Calculated properties

With GGA-PBEsol, we obtain for alpha-quartz germanium dioxide in P3₁21 a static dielectric constant ε0 of 6.4. In experiments on GeO2 (P42/mnm), the static permittivity is 14.5 (single crystal, in the basal plane, infrared reflectance). With GGA-PBE, we obtain for calcite-type scandium borate a static dielectric constant ε0 of 15.1. With PBE+D3(BJ), we obtain for monoclinic zirconium tetrachloride in P2/c (under biaxial strain of -1.2% in the (010) plane) a static dielectric constant ε0 of 6.1. With PBE+D3(BJ), we obtain for wurtzite boron nitride ((0001) plane strained biaxially by +1.5%, remaining dimensions unchanged) a static dielectric constant ε0 of 6.9. Experimentally, unstrained BN (hexagonal, P63/mmc) has a static permittivity of 4 (ceramic, hot isostatically pressed, porosity up to 2%). Calculations on orthorhombic Sc₂InAlN₄ in Pmmm (at 5 GPa) with GGA-PBEsol (remark: doubtful) yield a static dielectric constant ε0 of 74.6. With GGA-PBEsol, we obtain for Ba2TiSnO6 in Amm2 (+2.4% uniaxial strain along [100]) a static dielectric constant ε0 of 34.7. Calculations on cubic lithium antimonide with GGA-PBE yield a static dielectric constant ε0 of 22.8. Calculations on rock-salt thallium bromide in Fm3̄m with GGA-PBEsol yield a static dielectric constant ε0 of 17.6. Experimentally, TlBr (Pm-3m) has a static permittivity of 29.8 (table mostly at 300 K).